DFT results

CoFe [Amm2] by optB88-vdW -> magnetic moment per atom 2.13 μ_B/atom; vs experiment: CoFe (CsCl type (B2), Pm-3m): saturation moment per atom = 2.35 μB (atomically ordered)
Co [Im$\bar{3}$m] by DFT-r2SCAN -> magnetic moment per atom 1.91 μ_B/atom; vs experiment: saturation moment per atom = 1.41 μB (bcc)
MnGa [P4/mmm], on the lattice of TiGa by DFT-PBEsol -> magnetic moment per atom 1.38 μ_B/atom
EuPtCd [Pnma] by PBE+U -> magnetic moment per atom 2.36 μ_B/atom
ReMo2WS8 [P3m1] by PBE+D3(BJ) -> magnetic moment per atom 0.03 μ_B/atom
MnTiCl$_6$, isolated sheet, +2.4% biaxial strain in its plane by DFT-r2SCAN -> magnetic moment per atom 0.62 μ_B/atom
Ba$_2$LaFe$_3$O$_7$ [Fmmm] by PBE+U -> magnetic moment per atom 0.08 μ_B/atom
VF$_2$ [P4$_2$/mnm], -0.5% biaxial strain in the (001) plane by WC+U -> magnetic moment per atom 1.00 μ_B/atom
VZrS$_2$Se$_2$ [P3m1], on the lattice of HfZrS2Se2 by PBE+D3(BJ) -> magnetic moment per atom 0.17 μ_B/atom
RuHfSr2O6 [I4/m] by RPBE -> magnetic moment per atom 0.20 μ_B/atom
FeCo$_2$B [Pnma] by WC -> magnetic moment per atom 1.15 μ_B/atom
FeCoNi [P3m1], +2.4% shear strain between [0001] and [1-100] by RPBE -> magnetic moment per atom 1.63 μ_B/atom; vs experiment: unstrained Fe0.333Co0.333Ni0.333 (alloy, Fm-3m): saturation moment per atom = 1.702 μB (5 K, SQUID magnetometry)
Co$_2$Ti$_4$Ge$_5$ [Ibam] by DFT-PBE -> magnetic moment per atom 0.00 μ_B/atom
SmMn2Si2 [I4/mmm], -3% biaxial strain in the (001) plane by DFT (LDA) -> magnetic moment per atom 1.69 μ_B/atom
VLuB2O6 [R-3] by PBE+U -> magnetic moment per atom 0.20 μ_B/atom
ReMo2TiS8 [P3m1] by r²SCAN+rVV10 -> magnetic moment per atom 0.07 μ_B/atom
MnCr3Co2C4 [Cmcm] by DFT-PBE -> magnetic moment per atom 0.00 μ_B/atom
CrF3 [R-3c], spins ferromagnetic by DFT-PBEsol -> magnetic moment per atom 0.75 μ_B/atom
MnVAs2 [P-3m1] by WC -> magnetic moment per atom 0.69 μ_B/atom
Ce2Zn17 [R-3m] by DFT-r2SCAN -> magnetic moment per atom 0.10 μ_B/atom
CrTiCN [P4/mmm], -3% uniaxial strain along [100] by DFT-PBE (remark: not the ground state) -> magnetic moment per atom 0.59 μ_B/atom
SrRu$_2$Mn$_2$O$_9$ [Cmcm] by PBE+U -> magnetic moment per atom 0.36 μ_B/atom
NiBrI [R3m], +2% biaxial strain in the (0001) plane by rev-vdW-DF2 -> magnetic moment per atom 0.00 μ_B/atom
Y5Fe5Cd [Cmcm] by DFT-PBE -> magnetic moment per atom 0.00 μ_B/atom
FeCoB$_2$ [P2$_1$/m] by DFT-r2SCAN (remark: doubtful) -> magnetic moment per atom 0.00 μ_B/atom
CoCuZnAl [P4mm], at 8 GPa by RPBE -> magnetic moment per atom 0.04 μ_B/atom
CuHf [Pm$\bar{3}$m] by DFT-r2SCAN (remark: doubtful) -> magnetic moment per atom 0.00 μ_B/atom
CsNiSn$_3$O$_8$ [Cm] by DFT-r2SCAN -> magnetic moment per atom 0.08 μ_B/atom
B2 MnZn [Pm$\bar{3}$m], +1.6% biaxial strain in the (001) plane, other dimensions held by DFT-r2SCAN -> magnetic moment per atom 0.00 μ_B/atom
BeCu$_4$O$_6$ [R$\bar{3}$m] by DFT-PBE (remark: doubtful) -> magnetic moment per atom 0.06 μ_B/atom
Ba3V2IrO9 [P63/mmc] by PBE+U -> magnetic moment per atom 0.00 μ_B/atom
BaNiTl$_4$ [Pmma] by DFT-PBE -> magnetic moment per atom 0.00 μ_B/atom